DFT results

We ran r²SCAN on PtSiGe (No. 123) and found that its volume is 17.1 Å³/atom.

We ran r²SCAN on La2YIn3Se5S (No. 1) and found that its volume is 30.3 Å³/atom.

When VPtPd6 (No. 123) is calculated with SevenNet-l3i5 (machine-learned potential), the volume is 15.1 Å³/atom.

We ran optB88-vdW on HfTiNbTe6 (No. 8) and found that its volume is 30.3 Å³/atom.

When InAl3P3Sb (No. 6) is calculated with GAM, the volume is 24.2 Å³/atom.

As measured, ScZn (Pm-3m) has a volume of 18.80 Å³/atom (diffraction). When B2 ScZn (Pm-3m) is calculated with LDA, the volume is 17.3 Å³/atom.

We ran r2SCAN+rVV10 on Bi3SbP4S4 (No. 1) and found that its volume is 26.5 Å³/atom.

When Ba2InTe4 (P21/m) is calculated with PET-OMAD-S (machine-learned potential), the volume is 36.7 Å³/atom.

We ran HSE on Cs2SrSn2S4 (C2/m) and found that its volume is 32.8 Å³/atom.

When ReWCr10 (No. 2) is calculated with GGA-PBEsol, the volume is 11.9 Å³/atom.

When Sc6TeSe (Amm2) is calculated with AM05, the volume is 21.8 Å³/atom.

Experiment gives TiCu (P4/mmm) a volume of 14.08 Å³/atom (diffraction). When delta-TiCu is calculated with r²SCAN, the volume is 14.1 Å³/atom.

We ran GGA-PBEsol on Fe4Pt4Ni (No. 139) and found that its volume is 13.1 Å³/atom.

When La8SbPTe6 (No. 12) is calculated with GGA-PBEsol, the volume is 32.0 Å³/atom.

We ran GGA-PBEsol on Ba8SiGeBr8 (P-1) and found that its volume is 42.0 Å³/atom.

When CsICl6 (No. 166) is calculated with r²SCAN, the volume is 32.5 Å³/atom.

We ran r²SCAN on Au4Ag2CdSn2 (No. 8) and found that its volume is 19.9 Å³/atom.

We ran r²SCAN on Ni2CuAl3 (No. 123) and found that its volume is 12.1 Å³/atom.

When NiBiTe (No. 31) is calculated with GGA-PBEsol, the volume is 22.6 Å³/atom.

We ran GGA-PBEsol on SrCoRuGe2 (No. 119) and found that its volume is 17.9 Å³/atom.

We ran HSE on Sc2Se2Te (No. 71) and found that its volume is 27.0 Å³/atom.

When Cs2AcYTe4 (No. 44) is calculated with MACE-MPA-0 (machine-learned potential), the volume is 43.5 Å³/atom.

When CsRbMgCrH6 (No. 156) is calculated with GGA-PBEsol, the volume is 16.3 Å³/atom.

When V9Mo2 (No. 12) is calculated with PET-OMAD-S (machine-learned potential), the volume is 13.3 Å³/atom.

Experiment gives Cd2SnO4 (Pbam) a volume of 12.51 Å³/atom (diffraction). We ran HSE on Cd2SnO4 (No. 12) and found that its volume is 13.6 Å³/atom.

We ran GGA-PBEsol on FeCo4Pd3 (Pm) and found that its volume is 12.3 Å³/atom.

We ran MACE-MPA-0 (machine-learned potential) on Ca3YPd4 (No. 123) and found that its volume is 22.0 Å³/atom.

When SrCaCu4O6 (No. 25) is calculated with SevenNet-0 (machine-learned potential), the volume is 13.2 Å³/atom.

When FrTlCl3 (No. 225) is calculated with PET-MAD-S 1.6+D3(BJ) (machine-learned potential), the volume is 33.1 Å³/atom.

When Mg3ScAlSiO8 (No. 8) is calculated with rigid-ion Morse (force field), the volume is 10.6 Å³/atom.

When V2CoNi5 (No. 139) is calculated with GGA-PBEsol, the volume is 10.7 Å³/atom.

When MnAlB (No. 12) is calculated with PET-OMat-S (machine-learned potential), the volume is 10.5 Å³/atom.